{"compound": "potassium niobium oxide (KNbO₃)", "space_group": "P4mm", "system": "uniaxial strain ∥ [001]: +2%", "measured": "unstrained KNbO3 (orthorhombic perovskite, Amm2): highest zone-centre phonon 602 cm⁻¹ (ceramic, 300 K, Raman scattering)", "method": "r2SCAN+D3(BJ)-ATM", "remark": "without LO-TO splitting", "maximum zone-center phonon frequency (no LO-TO splitting) [1/cm]": 645}
{"compound": "Cd₂Al₂Se₃Te₂", "space_group": "P3̄m1", "method": "LDA+U", "remark": "without LO-TO splitting", "maximum zone-center phonon frequency (no LO-TO splitting) [1/cm]": 450}